Computed values

G0W0 with the Bethe-Salpeter equation (from r2SCAN) run on Be2BO3F (R-3c) finished: theoretical optical gap E_opt from G_0W_0 plus the Bethe-Salpeter equation = 8.81 eV, lowest direct excitonic transition energy from G₀W₀ and the Bethe–Salpeter equation = 8.81 eV, theoretical excitonic binding energy entering the optical bandgap = 1.24 eV
G0W0 with the Bethe-Salpeter equation (from r2SCAN) run on wolframite-type NbScO4 finished: theoretical optical gap E_opt from G_0W_0 plus the Bethe-Salpeter equation = 4.68 eV, lowest direct excitonic transition energy from G₀W₀ and the Bethe–Salpeter equation = 4.72 eV, theoretical excitonic binding energy entering the optical bandgap = 0.80 eV; vs observed: optical gap = 4.8 eV (from a fit with excitons, not a Tauc plot, at room temperature, by diffuse reflectance, on a powder)
G0W0 with the Bethe-Salpeter equation (from r2SCAN) run on GaSI (Pca21) finished: theoretical optical gap E_opt from G_0W_0 plus the Bethe-Salpeter equation = 3.49 eV, lowest direct excitonic transition energy from G₀W₀ and the Bethe–Salpeter equation = 3.49 eV, theoretical excitonic binding energy entering the optical bandgap = 0.31 eV
G0W0 with the Wannier-Mott model (from r2SCAN) run on Hg3ZnS4 (mercury zinc sulfide) (P-43m) (remark: with the binding by the Wannier-Mott model) finished: theoretical optical gap E_opt from G_0W_0 plus the Bethe-Salpeter equation = 0.92 eV, lowest direct excitonic transition energy from G₀W₀ and the Bethe–Salpeter equation = 0.92 eV
G0W0 with the Bethe-Salpeter equation (from r2SCAN) run on GeSiO4 (I-4) finished: theoretical optical gap E_opt from G_0W_0 plus the Bethe-Salpeter equation = 7.32 eV, lowest direct excitonic transition energy from G₀W₀ and the Bethe–Salpeter equation = 7.40 eV, theoretical excitonic binding energy entering the optical bandgap = 1.31 eV
G0W0 with the Bethe-Salpeter equation (from r2SCAN) run on hafnon (HfSiO4) (remark: estimated for the indirect exciton, with the direct one at 7.40 eV) finished: theoretical optical gap E_opt from G_0W_0 plus the Bethe-Salpeter equation = 7.02 eV; vs observed: HfSiO4 (amorphous): band gap = 6.0 eV
G0W0 with the Bethe-Salpeter equation (from r2SCAN) run on Hf7TiO16 (hafnium titanium oxide) (P1) finished: theoretical optical gap E_opt from G_0W_0 plus the Bethe-Salpeter equation = 4.25 eV, theoretical excitonic binding energy entering the optical bandgap = 1.08 eV
G0W0 with the Wannier-Mott model (from r2SCAN) run on NaGeSbTe3 (P3m1) (remark: estimated for the indirect exciton, with the direct one at 1.41 eV, and with the binding by the Wannier-Mott model) finished: theoretical optical gap E_opt from G_0W_0 plus the Bethe-Salpeter equation = 1.25 eV
G0W0 with the Bethe-Salpeter equation (from r2SCAN) run on RaSiO3 (P-1) finished: theoretical optical gap E_opt from G_0W_0 plus the Bethe-Salpeter equation = 5.93 eV, lowest direct excitonic transition energy from G₀W₀ and the Bethe–Salpeter equation = 5.93 eV, theoretical excitonic binding energy entering the optical bandgap = 0.63 eV
G0W0 with the Wannier-Mott model (from r2SCAN) run on ZnBeTe2 (zinc beryllium telluride) (I-42d) (remark: with the binding by the Wannier-Mott model) finished: theoretical optical gap E_opt from G_0W_0 plus the Bethe-Salpeter equation = 3.09 eV, lowest direct excitonic transition energy from G₀W₀ and the Bethe–Salpeter equation = 3.15 eV
G0W0 with the Bethe-Salpeter equation (from r2SCAN) run on MgB2O4 (C2/c) (remark: estimated for the indirect exciton, with the direct one at 9.85 eV) finished: theoretical optical gap E_opt from G_0W_0 plus the Bethe-Salpeter equation = 9.59 eV